## triclinic SrZnFe(PO4)2 [P-1, no. 2]
HSE06 results
volume per atom: 12 Å³ per atom

## CuTi16Sn3O40 [P1]
HSEsol results
volume per atom: 10 Å³ per atom

## triclinic La24In7SbO48 [P1, no. 1], spin-restricted
r2SCANh results
volume per atom: 16 Å³ per atom

## tetragonal ScNiCu2 [I4/mmm, no. 139]
r²SCAN results
volume per atom: 13 Å³ per atom

## Y3As2Te [I4/mmm]
r²SCAN results
volume per atom: 26 Å³ per atom

## BaPd2In5 [Immm]
r²SCAN results
volume per atom: 24 Å³ per atom

## HfZrAs [Pnma]
r²SCAN results
volume per atom: 20 Å³ per atom

## tetragonal YZn12 [I4/mmm, no. 139]
r²SCAN results
volume per atom: 15 Å³ per atom
observed: volume 15.73 Å³/atom (diffraction)

## tetragonal Be7ZnSn8As16 [I-4, no. 82]
r2SCANh results
volume per atom: 22 Å³ per atom

## trigonal YHf2N3 [P-3m1, no. 164]
r²SCAN results
volume per atom: 12 Å³ per atom

## tetragonal Hf2TaGe2 [P4/mbm, no. 127]
r²SCAN results
volume per atom: 18 Å³ per atom

## monoclinic Dy3Y2S7 [C2/m, no. 12]
r²SCAN results
volume per atom: 23 Å³ per atom

## monoclinic SnGeTe2 [Pm, no. 6]
r2SCANh results
volume per atom: 31 Å³ per atom

## monoclinic Cd2Zn2Te3Se [C2, no. 5]
r2SCAN+rVV10 results
volume per atom: 30 Å³ per atom

## orthorhombic Rh3Ge4 [Pnma, no. 62]
r²SCAN results
volume per atom: 16 Å³ per atom

## orthorhombic BaZn3 [Pmmn, no. 59]
r2SCAN+rVV10 results
volume per atom: 24 Å³ per atom

## triclinic Ga17AlO18(AsO4)6 [P1, no. 1]
r2SCANh results
volume per atom: 11 Å³ per atom

## trigonal TaNbC [P3m1, no. 156]
r²SCAN results
volume per atom: 14 Å³ per atom

## cubic Ta3Cr3N [Fd-3m, no. 227]
PBEsol results
volume per atom: 13 Å³ per atom

## 15R-zinc sulphide
HSE06 results
volume per atom: 20 Å³ per atom
observed: volume 19.85 Å³/atom (15-layer polytype, diffraction)

## monoclinic Zn2SnGeN4 [Pc, no. 7]
r2SCAN+rVV10 results
volume per atom: 12 Å³ per atom

## spinel cobalt rhodite
PBE0 results
volume per atom: 11 Å³ per atom

## SrCaO2 [I41/amd]
r²SCAN results
volume per atom: 16 Å³ per atom

## tetragonal La6Ge3N2 [I4/mmm, no. 139]
r²SCAN results
volume per atom: 27 Å³ per atom